* Na2Lu4Si7CP2N16 (Cm, #8): r2SCAN shear modulus 104 GPa, Young's modulus 262 GPa
* Sc2HfC2Bi2 (R-3m, #166): r2SCAN+D4 volume 19.7 Å³ per atom
* SnO2 (C2/m): r2SCAN0 net magnetic moment 0.00 μB per atom
* Ba2Sb2O5 (Pnma), N on O's site: the study of a defect (r2SCAN, against HSE06's band edges) defect's formation energy in mid-gap, under the growth that favours it 2.20 eV
* AlB2-type MgB2 (P6/mmm), (10-12) surface: r2SCAN work function 3.52 eV
* Rb2Na4Ba6Sr3Te12 (P-3m1, #164): vdW-DF-cx net magnetic moment 0.00 μB per atom
* Cd2PdO4 (P4122): r2SCAN density 7.09 g/cm³, energy above competing phases 32 meV/atom, cohesive energy 3.47 eV/atom
* Ca(N3)2 (Fddd): HSE06 theoretical least direct gap 4.76 eV
* La2FeAlO6 (R-3, #148), ion: O, by: vacancy, directions: 3: r2SCAN+U (on a learned potential's structures, which DFT didn't relax again where its forces were small, with any size correction from that potential's own relaxations) migration barrier for O by vacancies in all three directions 0.66 eV
* NaLi2Mg6Ga3Te12 (I-42m, #121): the study of doping limits (r2SCAN+rVV10, against HSE06's band edges) p-type doping limit above the valence-band top 1.07 eV, n-type doping limit below the conduction-band bottom 1.04 eV, lower doping limit 1.04 eV
* CuScTe2 (P3m1), neutral Cu vacancy: r2SCAN+rVV10 change of the net moment by a vacancy 0.00 μB
* Sr4La5In5Ta2O24 (P-1): r2SCAN density 6.90 g/cm³, energy above competing phases 38 meV/atom, cohesive energy 6.02 eV/atom
* CsTi2W8Si20N40 (Pm, #6): r2SCAN (remark: the magnetic order is undecided) largest atomic moment 0.09 μB, magnetisation 0.01 T, size of the spin polarisation at Fermi level 0.00 %
* CrB2 (R-3m), (02-21) surface: r2SCAN surface energy 2.82 J/m²
* LiCuZnTe2 (P3m1, #156): HSE06 theoretical least direct gap 1.52 eV, theoretical band gap with spin-orbit coupling 1.28 eV, density 5.58 g/cm³, energy above competing phases 74 meV/atom
* rock salt tantalum carbide (Fm-3m, #225): r2SCAN theoretical band gap 0.00 eV
* Y10Ga2TeS7(301) surface (Pm, #6): r2SCAN (remark: on the second side of (301), with the saddle 0.18 eV below the gas) barrier to splitting gaseous NH3 in r2SCAN 0.00 eV
* LiMgVO4 (R-3, #148): r2SCAN+U theoretical band gap 4.20 eV [experimental value: LiMgVO4 (Cmcm): band gap 3.43 eV (powder, UV-Vis diffuse reflectance)]
* YZr3N4 (Pm-3m, #221): LDA formation energy -2.10 eV per atom
* CuZn10Ga3Al4TaV5N24 (P1): r2SCAN bulk modulus 180 GPa
* KBiO3 (Pn-3): r2SCAN formation energy -1.28 eV per atom
* Ba8Zr3Sb4O24 (Cmmm, #65): r2SCAN shear modulus 82 GPa, Young's modulus 204 GPa
* EuGe16Te31 (P1, #1): r2SCAN+rVV10 volume 33.4 Å³ per atom
* Nb5Rh6Sb6 (Cm), (010) surface: RPBE adsorption energy of H by RPBE -0.73 eV